First-principles data

Calculations on Mg4N2S (space group Cmcm) with r2SCAN shifted to the HSE06 gap yield a refractive index at long wavelengths of 2.30, an electronic permittivity of 5.29, a refractive index at 589 nm of 2.44, a birefringence at long wavelengths of 0.064, a birefringence at 589 nm of 0.057 and an onset of direct absorption at 1 per μm of 2.65 eV.
With r2SCAN+U shifted to the HSE06 gap, we obtain for CeMn2Ge4O12 (space group P4/nbm, tetragonal) a refractive index at long wavelengths of 1.96, an electronic permittivity of 3.84, a refractive index at 589 nm of 1.67, a birefringence at long wavelengths of 0.025, a birefringence at 589 nm of 0.046 and an onset of direct absorption at 1 per μm of 1.75 eV.
Calculations on BaAgP (space group P-6m2) with r2SCAN+rVV10 shifted to the HSE06 gap yield a refractive index at long wavelengths of 3.20, an electronic permittivity of 10.2, a refractive index at 589 nm of 4.01, a birefringence at long wavelengths of 0.525, a birefringence at 589 nm of 0.837 and an onset of direct absorption at 1 per μm of 1.44 eV.
Calculations on FeVF6 (space group R-3, rhombohedral) with r2SCAN+U shifted to the HSE06 gap yield a refractive index at long wavelengths of 1.67, an electronic permittivity of 2.78, a refractive index at 589 nm of 1.78, a birefringence at long wavelengths of 0.019, a birefringence at 589 nm of 0.028 and an onset of direct absorption at 1 per μm of 2.70 eV.
Calculations on C4H4N4O2Zn (space group P21/c) with r2SCAN+rVV10 shifted to the HSE06 gap yield a refractive index at long wavelengths of 1.68, an electronic permittivity of 2.84, a refractive index at 589 nm of 1.70, a birefringence at long wavelengths of 0.124, a birefringence at 589 nm of 0.130 and a Abbe number of 53.
With r2SCAN shifted to the HSE06 gap, we obtain for SrSF (space group C2/m, monoclinic) a refractive index at long wavelengths of 1.89, an electronic permittivity of 3.59, a refractive index at 589 nm of 1.94, a birefringence at long wavelengths of 0.194, a birefringence at 589 nm of 0.211 and a Abbe number of 30.
Calculations on KAgOsBr6 (space group P312, trigonal) with r2SCAN+rVV10 shifted to the HSE06 gap yield a refractive index at long wavelengths of 2.38, an electronic permittivity of 5.64, a refractive index at 589 nm of 1.56, a birefringence at long wavelengths of 0.468, a birefringence at 589 nm of 0.859 and an onset of direct absorption at 1 per μm of 1.30 eV.
Calculations on ordered Sr2CuW0.8Mo0.2O6 (space group I4/m, tetragonal) with r2SCAN shifted to the HSE06 gap yield a refractive index at long wavelengths of 2.14, an electronic permittivity of 4.58, a refractive index at 589 nm of 2.21, a birefringence at long wavelengths of 0.174, a birefringence at 589 nm of 0.223 and a Abbe number of 20.
With r2SCAN+U shifted to the HSE06 gap, we obtain for CoSO4 (space group I-4, tetragonal) a refractive index at long wavelengths of 1.56, an electronic permittivity of 2.42, a refractive index at 589 nm of 1.57, a birefringence at long wavelengths of 0.006, a birefringence at 589 nm of 0.006 and a Abbe number of 55.
With r2SCAN shifted to the HSE06 gap, we obtain for LiTlTc2O8 (space group C2/m) a refractive index at long wavelengths of 2.04, an electronic permittivity of 4.18, a refractive index at 589 nm of 2.13, a birefringence at long wavelengths of 0.063, a birefringence at 589 nm of 0.079 and a Abbe number of 17.
Calculations on LaIrF6 (space group P-31c, trigonal) with r2SCAN shifted to the HSE06 gap yield a refractive index at long wavelengths of 1.60, an electronic permittivity of 2.56, a refractive index at 589 nm of 1.62, a birefringence at long wavelengths of 0.026, a birefringence at 589 nm of 0.028 and a Abbe number of 54.
With r2SCAN+rVV10 shifted to the HSE06 gap, we obtain for C14H12N2NiO2 (space group P21/c, monoclinic) a refractive index at long wavelengths of 1.94, an electronic permittivity of 3.75, a refractive index at 589 nm of 2.03, a birefringence at long wavelengths of 0.624, a birefringence at 589 nm of 0.739 and a Abbe number of 12.
With r2SCAN+U shifted to the HSE06 gap, we obtain for Li4MnGeO6 (space group C2, monoclinic) a refractive index at long wavelengths of 2.01, an electronic permittivity of 4.03, a refractive index at 589 nm of 2.07, a birefringence at long wavelengths of 0.109, a birefringence at 589 nm of 0.126 and a Abbe number of 23.
With r2SCAN+U shifted to the HSE06 gap, we obtain for Ba2MnSi2O7 (space group C2/c, monoclinic) a refractive index at long wavelengths of 1.71, an electronic permittivity of 2.94, a refractive index at 589 nm of 1.73, a birefringence at long wavelengths of 0.010, a birefringence at 589 nm of 0.010 and a Abbe number of 54.
When MgTa2O6 (P42/mnm) is measured, the refractive index is 2.18 (along c, direct focusing in a polarizing microscope). With r2SCAN shifted to the HSE06 gap, we obtain for MgTa2O6 (space group Pbcn, orthorhombic) a refractive index at long wavelengths of 2.04, an electronic permittivity of 4.16, a refractive index at 589 nm of 2.08, a birefringence at long wavelengths of 0.067, a birefringence at 589 nm of 0.072 and a Abbe number of 38.
Calculations on V4O5F7 (space group P1, triclinic) with r2SCAN+U shifted to the HSE06 gap yield a refractive index at long wavelengths of 2.04, an electronic permittivity of 4.15, a refractive index at 589 nm of 2.17, a birefringence at long wavelengths of 0.369, a birefringence at 589 nm of 0.458 and an onset of direct absorption at 1 per μm of 2.78 eV.
Calculations on C10H13N3O7 (space group P21) with r2SCAN+rVV10 shifted to the HSE06 gap yield a refractive index at long wavelengths of 1.66, an electronic permittivity of 2.76, a refractive index at 589 nm of 1.70, a birefringence at long wavelengths of 0.225, a birefringence at 589 nm of 0.266 and a Abbe number of 23.
Calculations on RbK2H3 (space group Immm) with r2SCAN shifted to the HSE06 gap yield a refractive index at long wavelengths of 1.59, an electronic permittivity of 2.52, a refractive index at 589 nm of 1.63, a birefringence at long wavelengths of 0.001, a birefringence at 589 nm of 0.001 and a Abbe number of 18.
With r2SCAN+rVV10 shifted to the HSE06 gap, we obtain for Ti2Se9 (space group P-1, triclinic) a refractive index at long wavelengths of 3.05, an electronic permittivity of 9.31, a refractive index at 589 nm of 3.56, a birefringence at long wavelengths of 0.587, a birefringence at 589 nm of 1.684 and an onset of direct absorption at 1 per μm of 1.46 eV.
With r2SCAN+rVV10 shifted to the HSE06 gap, we obtain for Tl2SrCeS4 (space group P2/m) a refractive index at long wavelengths of 2.60, an electronic permittivity of 6.74, a refractive index at 589 nm of 2.98, a birefringence at long wavelengths of 0.193, a birefringence at 589 nm of 0.387 and an onset of direct absorption at 1 per μm of 1.82 eV.
With r2SCAN+U shifted to the HSE06 gap, we obtain for Sc2CrSbO8 (space group Cmmm, orthorhombic) a refractive index at long wavelengths of 2.44, an electronic permittivity of 5.95, a refractive index at 589 nm of 2.99, a birefringence at long wavelengths of 0.531, a birefringence at 589 nm of 1.095 and an onset of direct absorption at 1 per μm of 1.87 eV.
Calculations on Na3Ca2NbSe6 (space group C2/m, monoclinic) with r2SCAN+rVV10 shifted to the HSE06 gap yield a refractive index at long wavelengths of 2.81, an electronic permittivity of 7.88, a refractive index at 589 nm of 2.93, a birefringence at long wavelengths of 0.162, a birefringence at 589 nm of 0.208 and an onset of direct absorption at 1 per μm of 1.56 eV.
With r2SCAN+U shifted to the HSE06 gap, we obtain for Cu2Ti3W(PO4)6 (space group P1, triclinic) a refractive index at long wavelengths of 1.96, an electronic permittivity of 3.85, a refractive index at 589 nm of 1.95, a birefringence at long wavelengths of 0.076, a birefringence at 589 nm of 0.227 and an onset of direct absorption at 1 per μm of 1.54 eV.
With r2SCAN+rVV10 shifted to the HSE06 gap, we obtain for Cs3La3HfS8 (space group R-3m, rhombohedral) a refractive index at long wavelengths of 2.17, an electronic permittivity of 4.69, a refractive index at 589 nm of 2.28, a birefringence at long wavelengths of 0.121, a birefringence at 589 nm of 0.157 and a Abbe number of 12.
With r2SCAN+U shifted to the HSE06 gap, we obtain for Co3O2F4 (space group P21/c, monoclinic) a refractive index at long wavelengths of 2.09, an electronic permittivity of 4.38, a refractive index at 589 nm of 2.37, a birefringence at long wavelengths of 0.300, a birefringence at 589 nm of 0.523 and an onset of direct absorption at 1 per μm of 2.52 eV.
Calculations on NiC2N2H4S4 (space group P21/c, monoclinic) with r2SCAN+rVV10 shifted to the HSE06 gap yield a refractive index at long wavelengths of 2.06, an electronic permittivity of 4.23, a refractive index at 589 nm of 2.14, a birefringence at long wavelengths of 0.379, a birefringence at 589 nm of 0.436 and a Abbe number of 15.
Calculations on TlCrCl3 (space group Pnma) with r2SCAN+U+rVV10 shifted to the HSE06 gap yield a refractive index at long wavelengths of 1.97, an electronic permittivity of 3.90, a refractive index at 589 nm of 2.03, a birefringence at long wavelengths of 0.023, a birefringence at 589 nm of 0.032 and an onset of direct absorption at 1 per μm of 2.87 eV.
Calculations on Cs5NbS4Br2 (space group Amm2, orthorhombic) with r2SCAN+rVV10 shifted to the HSE06 gap yield a refractive index at long wavelengths of 1.85, an electronic permittivity of 3.43, a refractive index at 589 nm of 1.93, a birefringence at long wavelengths of 0.021, a birefringence at 589 nm of 0.023 and a Abbe number of 14.
With r2SCAN+rVV10 shifted to the HSE06 gap, we obtain for C17H17N3Zn (space group C2/c, monoclinic) a refractive index at long wavelengths of 1.89, an electronic permittivity of 3.56, a refractive index at 589 nm of 2.00, a birefringence at long wavelengths of 0.453, a birefringence at 589 nm of 0.548 and an onset of direct absorption at 1 per μm of 2.67 eV.
Calculations on CaV2O6 (space group C2/c, monoclinic) with r2SCAN shifted to the HSE06 gap yield a refractive index at long wavelengths of 1.90, an electronic permittivity of 3.62, a refractive index at 589 nm of 1.96, a birefringence at long wavelengths of 0.086, a birefringence at 589 nm of 0.087 and a Abbe number of 22.
Calculations on C14H20O3 (space group P-1, triclinic) with r2SCAN+rVV10 shifted to the HSE06 gap yield a refractive index at long wavelengths of 1.62, an electronic permittivity of 2.62, a refractive index at 589 nm of 1.64, a birefringence at long wavelengths of 0.106, a birefringence at 589 nm of 0.116 and a Abbe number of 55.
Calculations on C16H30N4O2S2 (space group P-1, triclinic) with r2SCAN+rVV10 shifted to the HSE06 gap yield a refractive index at long wavelengths of 1.71, an electronic permittivity of 2.92, a refractive index at 589 nm of 1.75, a birefringence at long wavelengths of 0.207, a birefringence at 589 nm of 0.251 and a Abbe number of 25.